With HSE06+D3, we obtain for LuYO2I2 in Pmma a V/N of 22 Å3/atom.
With optB86b-vdW, we obtain for NbBr4 in C2/m a V/N of 29 Å3/atom. In the lab, NbBr4 (C2/m) shows a volume of 28.93 Å³/atom (298 K, diffraction).
Calculations on BaZnAl in Pnma with r2SCAN+rVV10 yield a V/N of 26 Å3/atom.
Calculations on LaSc2UO6 in Pmc21 with r2SCAN+U yield a V/N of 13 Å3/atom.
With HSEsol, we obtain for RbAuSe2 in Pmmm a V/N of 31 Å3/atom.
Calculations on SrNiTeO6 in R3 with r2SCAN+U yield a V/N of 14 Å3/atom.
With PBE, we obtain for LiPt in P-6m2 a V/N of 14 Å3/atom. When it is measured, the volume is 13.62 Å³/atom (diffraction).
With r2SCAN+U+rVV10, we obtain for MnVO4 in C2/m a V/N of 12 Å3/atom.
With r2SCAN, we obtain for Na3Tl5S8 in C2 a V/N of 25 Å3/atom.
Calculations on Pd5PtCu2 in P4/nmm with r2SCAN yield a V/N of 14 Å3/atom.
With HSE06, we obtain for SbAsO4 in P21/m a V/N of 16 Å3/atom. In experiments on it, the volume is 14.65 Å³/atom (diffraction).
Calculations on Zr4InGe7 in I-4m2 with r2SCAN yield a V/N of 19 Å3/atom.
With r2SCAN+D4, we obtain for PtXeF6 in P-1 a V/N of 17 Å3/atom.
With r2SCAN+rVV10, we obtain for PbSn2F6 in P-1 a V/N of 17 Å3/atom.
With PBE, we obtain for half-Heusler MgPtSb a V/N of 21 Å3/atom.
With r2SCAN, we obtain for HfTaCN in P4/mmm a V/N of 11 Å3/atom.
Calculations on Ti2Ni3 in I4/mmm with r2SCAN yield a V/N of 13 Å3/atom.
With r2SCAN+rVV10, we obtain for Cd13Sb10 in P1 a V/N of 28 Å3/atom.
With PBE, we obtain for NiAsSe in P213 a V/N of 17 Å3/atom. Experiment gives NiAsSe (P213) a volume of 16.66 Å³/atom (diffraction).
With PBE, we obtain for La7Pt9Bi2 in Cmmm a V/N of 25 Å3/atom.
Calculations on In4PbBi5 in I-4 with r2SCAN yield a V/N of 40 Å3/atom.
With PBE, we obtain for La2Be2I in P63/mmc a V/N of 26 Å3/atom.
Calculations on Li2In2SiS6 in Cc with r2SCANh yield a V/N of 22 Å3/atom. In the lab, it shows a volume of 21.87 Å³/atom (296 K, diffraction).
With PBE, we obtain for antimony trioxide (Sb2O3) in Cmme a V/N of 27 Å3/atom. Measurements on Sb2O3 (Fd-3m) find a volume of 17.10 Å³/atom (diffraction).